Simulation summary

[DFT-PBEsol] rock-salt SrO (Fm3̄m, cubic): volume = 16.8 Å^3/atom; vs expt.: volume 14.99 Å³/atom (diffraction)